Calculated properties

Q: What does r2SCAN+rVV10 give for double perovskite NaBa2IO6?
A: The formation energy is -2.08 eV per atom.

Task: estimate the GGA-PBE result for Cr6IrSi in Pm-3.
Answer: formation energy -0.21 eV per atom

Q: What does r2SCAN+D4 give for Sb6O5Cl8 in P1?
A: The formation energy is -1.23 eV per atom.

Q: What does GGA-PBE give for LiCuO2 in C2/m?
A: The formation energy is -1.09 eV per atom.

Q: What does r2SCAN+rVV10 give for Na2Se in P4/nmm?
A: The formation energy is -1.19 eV per atom.
In experiments on Na2Se (Fm-3m), the formation enthalpy is -337.7 kJ/mol (single crystal, 298.15 K, average of two measurements, solution calorimetry).

Q: What does r2SCAN+rVV10 give for Cs2MoO2F4 in I4/mmm?
A: The formation energy is -2.69 eV per atom.

Task: estimate the HSE06+D3 result for MnFe2O2F4 in P4_2/mnm.
Answer: formation energy -2.37 eV per atom

Q: What does r2SCANh give for Mg2SnP2Te in P3?
A: The formation energy is -0.57 eV per atom.

Q: What does GGA-PBE give for Na2OsC2 in P-3m1?
A: The formation energy is 0.65 eV per atom.

Task: estimate the r2SCAN+rVV10 result for Ra2P2S6 in P21/c.
Answer: formation energy -1.37 eV per atom

Task: estimate the r2SCAN+rVV10 result for CsVF6 in R-3.
Answer: formation energy -3.15 eV per atom

Task: estimate the r2SCAN+rVV10 result for Sr2SnTe3 in I4/mmm.
Answer: formation energy -1.42 eV per atom

Q: What does r2SCAN+U give for Ag3Cr2F12 in P-31m?
A: The formation energy is -2.10 eV per atom.

Q: What does GGA-PBE give for CsLi4Cl5 in Amm2?
A: The formation energy is -1.89 eV per atom.

Q: What does r²SCAN give for LuPd2Al in P6_3/mmc?
A: The formation energy is -0.94 eV per atom.

Q: What does r²SCAN give for LiPF6 in R-3?
A: The formation energy is -2.96 eV per atom.
When LiPF6 (R-3) is measured, the formation enthalpy is -2296 kJ/mol (298.15 K).

Task: estimate the r²SCAN result for RbNi2Se2 in I4/mmm.
Answer: formation energy -0.63 eV per atom

Task: estimate the r²SCAN result for EuAlO2F in P4/mmm.
Answer: formation energy -3.38 eV per atom

Task: estimate the r2SCAN+rVV10 result for CsMn2Be2As3 in Pmma.
Answer: formation energy -0.44 eV per atom

Q: What does r2SCAN+rVV10 give for P8Cl in C2/m?
A: The formation energy is -0.11 eV per atom.

Task: estimate the r2SCAN+U result for K2Ba2V3F12 in R-3.
Answer: formation energy -3.32 eV per atom

Q: What does r²SCAN give for β-ZrSi in Cmcm?
A: The formation energy is -0.98 eV per atom.
Measurements on ZrSi (phase not stated) find a formation enthalpy of -35.4 kcal/mol (298 K).

Q: What does r²SCAN give for GdPd2Al3 in P6/mmm?
A: The formation energy is -0.88 eV per atom.

Q: What does r²SCAN give for LaCeAs in I4/mmm?
A: The formation energy is -1.20 eV per atom.